When Zn15Sn16GeO48 (R3) is calculated with r²SCANh, the mean atomic volume is 11.2 Å^3/atom.
When LaY2O4 (Cmcm) is calculated with r²SCAN, the mean atomic volume is 14.8 Å^3/atom.
Experimentally, TaGe2 (P6422) has a volume of 15.79 Å³/atom (diffraction). We ran r²SCAN on C40 tantalum digermanide (P6_422, No. 181) and found that its mean atomic volume is 16.0 Å^3/atom.
When Y2AlSi (P21/m) is calculated with GGA-PBEsol, the mean atomic volume is 22.8 Å^3/atom.
When Ni10Cu8O (P-3m1, No. 164) is calculated with r²SCAN, the mean atomic volume is 11.0 Å^3/atom.
We ran r²SCAN on A-site-ordered perovskite YCu3V4O12 and found that its mean atomic volume is 9.7 Å^3/atom.
We ran r²SCAN on LiTlHgZnS4 (I-4, No. 82) and found that its mean atomic volume is 23.1 Å^3/atom.
When Sn7O8 (F-43m, No. 216) is calculated with r²SCAN, the mean atomic volume is 21.4 Å^3/atom.
When Na2Ba3O4 (P-3m1, No. 164) is calculated with r²SCAN+rVV10, the mean atomic volume is 18.5 Å^3/atom.
When Ag2SO2 (P213) is calculated with r²SCAN, the mean atomic volume is 15.3 Å^3/atom.
We ran r²SCAN+rVV10 on TlSbO2 (Cc, No. 9) and found that its mean atomic volume is 19.9 Å^3/atom.
We ran HSE06+D3 on ZnBeTeSe (R3m, No. 160) and found that its mean atomic volume is 21.7 Å^3/atom.
When Li3NbS4 (I4_1/amd, No. 141) is calculated with r²SCAN+rVV10, the mean atomic volume is 16.9 Å^3/atom.
We ran GGA-PBEsol on CaTi4Mo4Sn3B12 (P-3m1, No. 164) and found that its mean atomic volume is 11.9 Å^3/atom.
When NaInSiO3 (Cc, No. 9) is calculated with r²SCAN, the mean atomic volume is 14.7 Å^3/atom.
We ran r²SCAN on NaGdBr4 (P2/c, No. 13) and found that its mean atomic volume is 33.1 Å^3/atom.
When Tc2Pt7 (C2/m, No. 12) is calculated with r²SCAN, the mean atomic volume is 15.0 Å^3/atom.
When NaCo3O6 (C2/m, No. 12) is calculated with r²SCAN+U+rVV10, the mean atomic volume is 11.1 Å^3/atom.
We ran DFT-LDA on ThNiRhAl2 (P4/nmm, No. 129) and found that its mean atomic volume is 16.8 Å^3/atom.
We ran r²SCANh on KZn5V5O17(SO4) (P1) and found that its mean atomic volume is 12.6 Å^3/atom.
When Cs2Nb5O8 (P4/mmm, No. 123) is calculated with r²SCAN, the mean atomic volume is 15.5 Å^3/atom.
When Mo3Ge5 (P-4n2) is calculated with r²SCAN, the mean atomic volume is 16.1 Å^3/atom.
When ZrTaC2 (P63/mmc) is calculated with r²SCAN, the mean atomic volume is 12.0 Å^3/atom.
We ran r²SCAN on RuAl2 (Fddd, No. 70) and found that its mean atomic volume is 13.7 Å^3/atom.